Calculated properties

compound  space group  method  result  lab value
BaF₂  P6̄2m, No. 189  HSE06  average volume per atom 17.9 Å^3/atom  BaF2 (Fm-3m): volume 19.86 Å³/atom (diffraction)
PbMoCl6  C2  r2SCAN+U+rVV10  enthalpy of formation -1.16 eV/atom  -